Computed values

LiBe2AlS4 (I-42m)
functional: GW (G0W0 from r2SCAN)
calculated band gap: 5.1 eV

trigonal Na5S2Br (P3m1, #156)
functional: hybrid DFT (HSE06)
calculated band gap: 3.1 eV

Sr2TaSbO6 (Pc), no spin
functional: DFT (r2SCAN)
calculated band gap: 2.9 eV

hexagonal Th3Zr3PdSb2 (P-62m, #189)
functional: DFT (r2SCAN)
calculated band gap: 0.0 eV

cubic MgTe (F-43m, #216)
functional: G0W0 with spin-orbit coupling
calculated band gap: 3.9 eV
observed: band gap = 3.4 eV (zincblende, direct, low temperature)

tetragonal Sr2MgMoO6
functional: DD-r2SCANH with spin-orbit coupling
calculated band gap: 4.3 eV
observed: band gap = 2.7 eV (powder, diffuse reflectance)

Cs3Ta(O2)4 (I-42m)
functional: DFT (r2SCAN)
calculated band gap: 3.9 eV

HgAlF4 (P-1)
functional: hybrid DFT (HSE06)
calculated band gap: 4.1 eV

anticotunnite Li2S
functional: hybrid DFT (HSE06)
calculated band gap: 4.9 eV

hexagonal Li2PdPt (P-6m2, #187)
functional: optB86b-vdW
calculated band gap: 0.0 eV

Ba2MgZnS4 (Cm)
functional: an optimally tuned hybrid with spin-orbit coupling
calculated band gap: 3.7 eV

monoclinic Ba(N3)2 (P21/m, #11)
functional: hybrid DFT (HSE06)
calculated band gap: 5.1 eV